Calculated properties

crystal	space group	case	functional	volume per atom [Å^3/atom]	observed
ZrSi	Cmmm	-	optB88-vdW	18.5	ZrSi (Cmcm): volume = 17.49 Å³/atom (diffraction)
SbNO2F6	Cmmm	at 2 GPa	PET-OMat-S+D3(BJ) (machine-learned potential)	12.9	-
TiV4C5	R-3m	-2% biaxial strain in the (0001) plane	PET-OMAD-S (machine-learned potential)	8.7	-
Ga2Mn2Y2Si	C2/m	-	r²SCAN	18.3	-
PdNiIn2Bi	P3m1	+1.5% biaxial strain in the (10-10) plane	PBEsol	20.4	-
ZrTa3O6	R-3	-	HSE06	13.9	-
Cd2Ge3O8	C2/m	-	PBEsol	11.5	-
HgAg2GeS4	I-42m	-	PBEsol	22.5	-
PdCaO3	P63mc	-	PBEsol	13.2	-
MnNi2Sb	P4/mmm	-	PBEsol	13.7	MnNi2Sb (Fm-3m): volume = 13.50 Å³/atom (diffraction)
W2N	P42/mnm	-	PBEsol	12.3	-
C2H10N2O5	P21212	at 4 GPa	rVV10	7.2	C2H10N2O5 (P21212) at ambient pressure: volume = 8.27 Å³/atom (diffraction)